[PBEsol] Cu (copper), at 4.5 GPa: resistivity at 300 K = 1.6 μΩ cm [measured: Cu (fcc, Fm-3m) at ambient pressure: resistivity 1.7 μΩ cm (293 K)]
[PET-OMAD-S (machine-learned potential)] rock-salt CaS in Fm-3m, at 2 GPa: volume = 21.6 Å³/atom [measured: CaS (Fm-3m) at ambient pressure: volume 23.03 Å³/atom (diffraction)]
[WC] RhGa3 in No. 221: density of states within about 0.2 eV of the Fermi level = 0.559 states/eV per atom
[LDA] gamma-titanium aluminide, uniaxially strained by -2.4% along [110]: calculated band gap = 0.00 eV [measured: unstrained TiAl (phase not stated): band gap 0 eV (metallic, no gap)]
[PET-MAD-S 1.6 (machine-learned potential)] ZnSe (zinc selenide), biaxially strained by +1% in the (110) plane: energy relative to the unstrained cell = 1.760 meV/atom, mean in-plane stress, positive in tension = 1.198 GPa
[RPBE] layered LCO, (0001) in-plane biaxial strain of +1.5%, no out-of-plane cell relaxation: energy relative to the unstrained cell = 4.542 meV/atom, mean in-plane stress, positive in tension = 5.554 GPa
[rev-vdW-DF2] SiC (silicon carbide) in No. 187, biaxially strained by -1.5% in the (0001) plane: volume = 13.4 Å³/atom [measured: unstrained SiC (R3m): volume 10.33 Å³/atom (diffraction)]
[SCAN] wurtzite boron phosphide, biaxially strained by +0.8% in the (11-20) plane: electron effective mass = 0.34 m_e [measured: unstrained BP (zincblende, F-43m): electron mass 0.67 m_e (300 K)]